compound; space group; system; method; remark; largest on-site spin moment [μ_B]; experiment
cubic Ag3BV3; Fd-3m; -; PBE; -; 0.000; -
hexagonal Cs3F9V2; P6_3/mmc; -; PBE+U; -; 1.890; -
rhombohedral Cd2FeNi3O8; R-3m; -; PBE+U; -; 4.180; -
orthorhombic HfO8Ti2V; Cmm2; +0.5% biaxial strain in the (100) plane; optB86b-vdW; -; 0.899; -
monoclinic CuFeO8W2; C2/c; -; r²SCAN; -; 3.910; -
orthorhombic O8Ti3V; Cmmm; -; PBEsol; -; 0.824; -
trigonal chromium disulfide; P-3m1; -; HSEsol; -; 2.689; -
triclinic F12MnSb2; P-1; -; mBJ; -; 4.687; -
BiFeO3; R3c; -; LAK; not the ground state; 4.163; ordered moment 4.11 μB (rhombohedrally distorted perovskite, single crystal, for Fe)
monoclinic Mn2O4Y; C2/c; +2% biaxial strain in the (001) plane; PW91; not the ground state; 4.579; -
NiNbO3; P1; -; r²SCAN; -; 1.520; -
tetragonal O7SiV2Zn2; P-42_1m; -; PBE+U; -; 1.880; -